1. TaMoS₄ (P-6m2), in the unit cell of TaMoSe₄: rev-vdW-DF2 density of states within about 0.2 eV of the Fermi level 0.422 states/eV per atom
2. In₂Al₂N₃P (Pmm2), (001)-plane biaxial strain: +1.5%: DFT-LDA calculated band gap 0.00 eV
3. Re₃Cr₃Pt₂ (Amm2): DFT (PBEsol) formation energy -0.12 eV per atom
4. GeSnO₄ (Cmmm), -3% [010] uniaxial strain: rigid-ion Morse (force field) volume 10.4 Å³ per atom
5. HfTi₂SiO₈ (Pmmm): SevenNet-l3i5 (machine-learned potential) shear modulus (Hill average) 101.4 GPa, Young's modulus (Hill average) 264.8 GPa, Poisson's ratio (Hill average) 0.306, longitudinal speed of sound in a polycrystal 8.063 km/s, transverse speed of sound in a polycrystal 4.264 km/s, elastic Debye temperature 644.4 K
6. SnSiO3 (Cm): PW91 (remark: doubtful: it includes the strain energy of another functional's geometry) formation energy -1.90 eV per atom
7. WMoSe₂Te₂ (P-6m2), (0001)-plane biaxial strain: -2.4%: rev-vdW-DF2 lattice constant a 3.336 Å, lattice constant c 13.71 Å, density 8.708 g/cm³, mean distance to the nearest neighbour 2.629 Å, shortest distance from W to its first shell of neighbours 2.710 Å, longest distance from W to its first shell of neighbours 2.710 Å
8. MgCu₃S₂Se₂ (P3m1): PBE+D3(BJ) density of states within about 0.2 eV of the Fermi level 0.604 states/eV per atom
9. In₂PtBi₂ (C2/c): PET-OMat-S (machine-learned potential) shear modulus (Hill average) 15.88 GPa, Young's modulus (Hill average) 43.38 GPa
10. W₂SSe₂Te (P3m1), P3m1 ordering, 17% unlike pairs: r²SCAN+D3(BJ) formation energy -0.53 eV per atom
11. Cd₄Cr₂O₇ (P6₃/mmc): PBE+U net magnetic moment 0.46 μB per atom
12. antifluorite K2Se (Fm-3m): DFT (PBEsol) calculated smallest direct gap 2.268 eV
13. NaFe₅O₈ (R-3m): DFT (r2SCAN) largest spin moment on one atom 4.030 μB
14. Mg₇Li (P-6m2): PET-OMAD-S (machine-learned potential) volume 21.9 Å³ per atom
15. rutile GeO2 (P42/mnm), +1.2% biaxial strain in the (001) plane: HSE06@PBE calculated smallest direct gap 3.300 eV [measured: unstrained GeO2 (rutile, P42/mnm): band gap 4.68 eV (10 K, optical absorption)]
16. wurtzite MgO, -0.8% [1-100] uniaxial strain: MACE-MPA-0+D3(BJ) (machine-learned potential) lowest optical phonon at the zone centre (negative if imaginary) 177.4 cm⁻¹
17. ScGaP₂O₈ (P-4), (001)-plane biaxial strain: +1%: DFT (PBEsol) volume 17.4 Å³ per atom
18. SnPtTe4, sheet: DFT (PBEsol) work function 4.75 eV
19. TaNbC₂ (P-6): PET-OMat-S (machine-learned potential) elastic constant C44 116.8 GPa
20. VTiSi (F-43m): DFT (PBE) net magnetic moment 1.15 μB per atom
21. SnGe (I-4m2), (001)-plane biaxial strain: +2.4%: DFT (PBEsol) density of states within about 0.2 eV of the Fermi level 0.137 states/eV per atom, energy relative to the unstrained cell 7.398 meV/atom, mean in-plane stress, positive in tension 1.702 GPa
22. Hf₂ZrTiO₈ (P-4m2): DFT (PBE) (remark: doubtful: it includes the strain energy of another functional's geometry) formation energy -3.24 eV per atom
23. ZnMnTe2 (Pmmm), +0.75% biaxial strain in the (010) plane: DFT-LDA density of states within about 0.4 eV of the Fermi level 0.423 states/eV per atom, largest spin moment on one atom 3.713 μB, energy relative to the unstrained cell 0.827 meV/atom, mean in-plane stress, positive in tension 0.845 GPa
24. NbTa₂C₂Si (P-3m1): MACE-MPA-0 (machine-learned potential) volume 13.3 Å³ per atom